Calculated properties

We ran DFT-LDA on Al2ScYO6 (space group R3, No. 146) and found that its D_calc is 4.606 g cm⁻³, its average distance from each atom to its closest neighbor is 1.950 Å, its lattice constant a is 5.142 Å, its lattice parameter c is 13.41 Å, its avg. distance from Al to its 6 NNs is 1.938 Å and its avg. distance from Sc to its 6 NNs is 2.063 Å.

When SnSi3C4 (space group P-43m) is calculated with GGA-PBE, the D_calc is 4.423 g cm⁻³, the average distance from each atom to its closest neighbor is 1.950 Å, the lattice constant a is 4.551 Å, the avg. distance from Si to its 4 NNs is 1.926 Å and the avg. distance from Sn to its 4 NNs is 2.118 Å.

When WMo2O9 (space group Cmmm, No. 65) is calculated with r²SCAN, the D_calc is 4.829 g cm⁻³, the average distance from each atom to its closest neighbor is 1.897 Å, the lattice constant a is 7.373 Å, the lattice constant b is 12.79 Å, the lattice parameter c is 3.792 Å and the avg. distance from W to its 6 NNs is 1.899 Å.

When GaAl4AsSb4 (space group Cm, No. 8) is calculated with r²SCAN, the D_calc is 4.376 g cm⁻³, the average distance from each atom to its closest neighbor is 2.593 Å, the lattice constant a is 14.24 Å, the lattice constant b is 4.306 Å, the lattice parameter c is 10.52 Å and the β (conventional cell) is 119.5 deg.

When Sn4Ag4AuCu7 (space group P-43m, No. 215) is calculated with r²SCAN, the D_calc is 9.962 g cm⁻³, the average distance from each atom to its closest neighbor is 2.721 Å, the lattice constant a is 6.367 Å, the avg. distance from Cu to its 8 NNs is 2.748 Å and the avg. distance from Au to its 8 NNs is 2.824 Å.

We ran GGA-PBEsol on Al6S7 (space group P2_1/m, No. 11) and found that its D_calc is 2.775 g cm⁻³, its average distance from each atom to its closest neighbor is 2.390 Å, its lattice constant a is 8.320 Å, its lattice constant b is 3.552 Å, its lattice parameter c is 15.92 Å and its β (conventional cell) is 100.7 deg.

When ordered Sn0.0625Ge0.0625Si0.875 (space group Cm, No. 8) is calculated with GGA-PBEsol, the D_calc is 2.897 g cm⁻³, the average distance from each atom to its closest neighbor is 2.363 Å, the lattice constant a is 12.83 Å, the lattice constant b is 7.763 Å, the lattice parameter c is 9.295 Å and the β (conventional cell) is 133.6 deg.

When ordered AlP0.75As0.25 (space group I2_12_12_1, No. 24) is calculated with GGA-PBE, the D_calc is 2.663 g cm⁻³, the average distance from each atom to its closest neighbor is 2.398 Å, the lattice constant a is 5.562 Å, the lattice constant b is 5.562 Å, the lattice parameter c is 22.23 Å and the avg. distance from Al to its 4 NNs is 2.408 Å.

We ran GGA-PBEsol on Pb2GeSi9C12 (space group P3m1, No. 156) and found that its D_calc is 5.291 g cm⁻³, its average distance from each atom to its closest neighbor is 1.930 Å, its lattice constant a is 6.395 Å, its lattice parameter c is 7.833 Å, its avg. distance from Pb to its 4 NNs is 2.159 Å and its avg. distance from Ge to its 4 NNs is 1.986 Å.

We ran GGA-PBE on K2H4PN (space group Pm) and found that its D_calc is 1.397 g cm⁻³, its average distance from each atom to its closest neighbor is 1.632 Å, its lattice constant a is 5.723 Å, its lattice constant b is 4.336 Å, its lattice parameter c is 6.133 Å and its β (conventional cell) is 96.39 deg.

We ran GGA-PBEsol on In6P3SbAs2 (space group P31m, No. 157) and found that its D_calc is 5.260 g cm⁻³, its average distance from each atom to its closest neighbor is 2.589 Å, its lattice constant a is 7.392 Å, its lattice parameter c is 7.027 Å, its avg. distance from As to its 4 NNs is 2.612 Å and its avg. distance from Sb to its 4 NNs is 2.776 Å.

When La8O8TeSSe2 (space group C2/m, No. 12) is calculated with GGA-PBEsol, the D_calc is 6.350 g cm⁻³, the average distance from each atom to its closest neighbor is 2.532 Å, the lattice constant a is 14.05 Å, the lattice constant b is 8.110 Å, the lattice parameter c is 10.02 Å and the β (conventional cell) is 134.5 deg.

When WMoPb2O8 (space group I-4, No. 82) is calculated with r²SCAN, the D_calc is 7.568 g cm⁻³, the average distance from each atom to its closest neighbor is 1.926 Å, the lattice constant a is 5.475 Å, the lattice parameter c is 12.04 Å, the avg. distance from W to its 4 NNs is 1.797 Å and the avg. distance from Mo to its 4 NNs is 1.780 Å. In experiments on PbMo0.5W0.5O4 (alloy, tungstenian wulfenite (chillagite), I41/a), the density is 7.5 g/cm³ (single crystal, natural mineral, specific gravity, W:Mo about 1:1).

When ZrHfSrBaO6 (space group Cm, No. 8) is calculated with GGA-PBEsol, the D_calc is 6.996 g cm⁻³, the average distance from each atom to its closest neighbor is 2.180 Å, the lattice constant a is 10.08 Å, the lattice constant b is 5.836 Å, the lattice parameter c is 5.851 Å and the β (conventional cell) is 125.5 deg.

When Al2BP3 (space group Pm, No. 6) is calculated with GGA-PBE, the D_calc is 2.483 g cm⁻³, the average distance from each atom to its closest neighbor is 2.162 Å, the lattice constant a is 6.437 Å, the lattice constant b is 3.632 Å, the lattice parameter c is 9.022 Å and the β (conventional cell) is 91.38 deg.

When Ga7AlC2O8 (space group P1, No. 1) is calculated with GGA-PBEsol, the D_calc is 4.554 g cm⁻³, the average distance from each atom to its closest neighbor is 1.862 Å, the lattice constant a is 5.298 Å, the lattice constant b is 5.301 Å, the lattice parameter c is 9.338 Å and the avg. distance from Al to its 4 NNs is 1.841 Å.

When ordered Hf0.5Ti0.5O2 (space group C2/m, No. 12) is calculated with GGA-PBEsol, the D_calc is 6.424 g cm⁻³, the average distance from each atom to its closest neighbor is 1.957 Å, the lattice constant b is 3.870 Å, the β (conventional cell) is 111.1 deg and the avg. distance from Hf to its 6 NNs is 2.058 Å. Experimentally, Hf0.5Ti0.5O2 (Pbcn) has a density of 7.21 g/cm³.

We ran GGA-PBE on In2GaAlSe3S3 (space group P1) and found that its D_calc is 4.919 g cm⁻³, its average distance from each atom to its closest neighbor is 2.485 Å, its lattice constant a is 6.539 Å, its lattice constant b is 6.562 Å, its lattice parameter c is 6.992 Å and its avg. distance from Se to its 4 NNs is 2.682 Å.

We ran GGA-PBE on lutetium tantalate (space group P2/c, No. 13) and found that its D_calc is 9.138 g cm⁻³, its average distance from each atom to its closest neighbor is 1.982 Å, its lattice constant a is 5.034 Å, its lattice constant b is 5.772 Å, its lattice parameter c is 5.262 Å and its β (conventional cell) is 93.50 deg. Experiment gives LuTaO4 (P2/c) a = 5.237, b = 5.424, c = 5.058 Å (M'-type fergusonite, P2/a, ceramic, P2/a setting, powder XRD, on the paper's own axes). Experiment gives LuTaO4 (phase not stated) a density of 9.75 g/cm³.

We ran GGA-PBE on Rh2CoIr3HfAs4 (space group Pm, No. 6) and found that its D_calc is 12.88 g cm⁻³, its average distance from each atom to its closest neighbor is 2.454 Å, its lattice constant a is 7.234 Å, its lattice constant b is 3.717 Å, its lattice parameter c is 7.267 Å and its β (conventional cell) is 119.5 deg.

We ran GGA-PBEsol on GaScAl2Mg6O12 (space group Pm, No. 6) and found that its D_calc is 3.420 g cm⁻³, its average distance from each atom to its closest neighbor is 1.946 Å, its lattice constant a is 5.588 Å, its lattice constant b is 3.219 Å, its lattice parameter c is 13.80 Å and its β (conventional cell) is 97.79 deg.

We ran PBE+D3(BJ) on Nb3Se2S4 (space group P1, No. 1) and found that its D_calc is 5.375 g cm⁻³, its average distance from each atom to its closest neighbor is 2.490 Å, its lattice constant a is 5.780 Å, its lattice constant b is 5.783 Å, its lattice parameter c is 6.300 Å and its avg. distance from Se to its 3 NNs is 2.598 Å.

We ran GGA-PBEsol on ordered In0.75Ga0.25Sb (space group P-43m, No. 215) and found that its D_calc is 5.652 g cm⁻³, its average distance from each atom to its closest neighbor is 2.732 Å, its lattice constant a is 6.421 Å, its avg. distance from In to its 4 NNs is 2.815 Å and its avg. distance from Ga to its 4 NNs is 2.682 Å.

We ran r²SCAN on InSc3O6 (space group Pc, No. 7) and found that its D_calc is 4.927 g cm⁻³, its average distance from each atom to its closest neighbor is 2.085 Å, its lattice constant a is 5.389 Å, its lattice constant b is 5.527 Å, its lattice parameter c is 9.488 Å and its β (conventional cell) is 124.5 deg.